First-principles data

formula & method & average volume per atom [Å^3/atom] & expt. \\
\hline
rock-salt lutetium monosulfide & PBEsol & 18.7 & volume = 19.12 Å³/atom (diffraction) \\